Calculated properties

monoclinic PbCd4S3Se2 (space group C2/m) by HSE06 => theoretical direct band gap 1.871 eV
B2 NiAl, -2% uniaxial strain along [110] by mBEEF => atomic volume 11.5 Å3/atom; vs observed: unstrained NiAl (Pm-3m): volume = 11.96 Å³/atom (diffraction)
tetragonal Na2CuAsS4 (space group I-42m) by PBEsol (remark: without LO-TO splitting) => highest optical phonon frequency at Γ 373 cm⁻¹
orthorhombic Zr4CN3 (space group Pmmm) by optB88-vdW => E_f -1.77 eV/atom
hexagonal MoWC2 (space group P6_3/mmc) by HSE06 => theoretical VBM–CBM gap 0.00 eV; vs observed: MoWC2 (hexagonal, P-6m2): band gap = 0 eV (a metal, no gap)
YAgSeS (space group P3m1), +1% biaxial strain in the (0001) plane by MS-B86bl => atomic volume 25.4 Å3/atom
monoclinic ZrTiTe4 (space group P2/m) by HSE06+D3(BJ) => lowest optical-branch frequency at the BZ center (negative for an imaginary mode) 62.14 cm⁻¹
Zn2SeTe (space group I-42d) by PET-OMAD-S (machine-learned potential) (remark: without LO-TO splitting) => highest optical phonon frequency at Γ 212 cm⁻¹
tetragonal TaIn3 (space group I4/mmm) by BEEF-vdW (remark: without LO-TO splitting) => highest optical phonon frequency at Γ 157 cm⁻¹
rhombohedral Cs2RbNi3H9 (space group R-3m) by MACE-MPA-0 (machine-learned potential) => incompressibility 32 GPa
tetragonal Cu2Co2PtNi (space group P4/mmm), -0.5% biaxial strain in the (001) plane by PBEsol (remark: without LO-TO splitting) => highest optical phonon frequency at Γ 281 cm⁻¹
tetragonal InGa2AlP4 (space group P-4m2), +0.5% biaxial strain in the (001) plane by optB86b-vdW => energy relative to the unstrained structure 0.381 meV atom⁻¹, ⟨σ_∥⟩ (tension positive) 0.575 GPa
trigonal Na3H2F (space group P-3m1) by r²SCAN (remark: doubtful) => hole eff. mass (directional harmonic avg.) 2.351 m_0
α′-Ag3In, +1% uniaxial strain along [111] by WC => average DOS within approximately ±0.2 eV of the Fermi level 0.298 states/eV per atom, average electron speed at the Fermi level 12.19 10⁵ m/s
monoclinic LuYO3 (space group P2_1/m) by MACE-MPA-0 (machine-learned potential) => incompressibility 79 GPa
tetragonal CoPd7 (space group I4/mmm) by PBEsol => incompressibility 204 GPa
orthorhombic SrHfO3 (space group Imma) by HSE06 => theoretical direct band gap 5.725 eV; vs observed: SrHfO3 (Pnma): band gap = 6.1 eV (film, spectroscopic ellipsometry)
tetragonal Hf2Mo (space group P4/mmm) by mBEEF => atomic volume 18.9 Å3/atom
ZnAl2B6 (space group P6/mmm) by rSCAN => E_f 0.02 eV/atom
tetragonal W2Ru3Al (space group P4/mmm) by HSE12s+SOC => theoretical VBM–CBM gap 0.00 eV
orthorhombic Mn2B2Si (space group Cmmm), -2.4% biaxial strain in the (001) plane, other dimensions held by PET-OMat-S (machine-learned potential) (remark: without LO-TO splitting) => highest optical phonon frequency at Γ 930 cm⁻¹
monoclinic Ni3Cu2Ga (space group P2/m) by BEEF-vdW => average DOS within approximately ±0.4 eV of the Fermi level 0.749 states/eV per atom
orthorhombic ZrTa2C3 (space group Immm) by PBEsol => E_f -0.79 eV/atom
tetragonal Ti2Bi (space group I4/mmm), +2% biaxial strain in the (100) plane by PET-OMat-S (machine-learned potential) (remark: without LO-TO splitting) => highest optical phonon frequency at Γ 259 cm⁻¹